Calculated properties

## In2NSb (space group No. 160)
DFT-r2SCAN results
DOS near E_F (about ±0.2 eV): 0.276 states/eV per atom
isotropically averaged Drude plasma energy: 3.464 eV
ab-plane unscreened plasma frequency: 3.925 eV
c-axis unscreened plasma energy: 2.279 eV
orientationally averaged ρλ figure of merit: 26.95 10⁻¹⁶ Ω m²
basal-plane resistivity scaling figure of merit (ρ_0λ): 21.95 10⁻¹⁶ Ω m²

## ordered Sc0.5In0.5N (space group No. 160), under biaxial strain of -1.6% in the (0001) plane
DFT (LDA) results
computed E_g^dir: 1.484 eV

## ordered Si0.5Ge0.5 (space group No. 187), under biaxial strain of -3.6% in the (10-10) plane
DFT-PBEsol results
bulk modulus: 101 GPa

## sodium indate (space group No. 166), uniaxially strained by -2.25% along [0001], zero transverse strain
DFT-PBEsol results
average nearest-neighbor distance ⟨d_NN⟩: 2.250 angstrom
minimum first-shell coordination distance d_min of In: 2.198 angstrom
maximum first-shell In–neighbour separation r_max: 2.198 angstrom

## MgCu2-type BaRh2, in the SrRh2 lattice
DFT (LDA) results
DOS near E_F (about ±0.2 eV): 1.231 states/eV per atom

## NbAl2Ir (space group No. 123)
PET-MAD-S 1.6 (machine-learned potential) results
bulk modulus: 182 GPa

## HgZnS2 (space group R3m)
rev-vdW-DF2 results
V/N: 23.1 Å^3/atom

## wurtzite zinc(II) oxide (space group No. 186), ε_biax = +3.6% in the (0001) plane, all other strains zero
DFT-PBEsol results
average nearest-neighbor distance ⟨d_NN⟩: 2.021 angstrom
minimum first-shell coordination distance d_min of O: 2.021 angstrom
maximum first-shell O–neighbour separation r_max: 2.025 angstrom

## calcium disilicide (space group No. 139)
DFT-PBEsol results
remark: without LO-TO splitting
highest phonon wavenumber at q = 0 (without LO–TO splitting): 431 1/cm
observed: CaSi2 (layered Zintl phase, R-3m): highest zone-centre phonon = 415 cm⁻¹ (powder, Raman spectroscopy)

## aluminum antimonide (space group No. 216), ε_[110] = +1.5%, uniaxial
HSEsol results
computed E_g^dir: 2.209 eV
observed: unstrained AlSb (F-43m): smallest direct gap = 2.27 eV (300 K)

## InAlP2 (space group P3m1), +0.8% biaxial strain in the (0001) plane
GFN1-xTB (tight binding) results
E_strain: 1.172 meV atom⁻¹
mean biaxial stress (tension positive): 1.079 GPa

## cubic lanthanum dihydride, ε_biax = -1.5% in the (001) plane, all other strains zero
DFT-PBE results
DOS near E_F (about ±0.2 eV): 0.315 states/eV per atom
mean Fermi speed: 5.119 10⁵ m/s
E_strain: 3.004 meV atom⁻¹
mean biaxial stress (tension positive): -2.187 GPa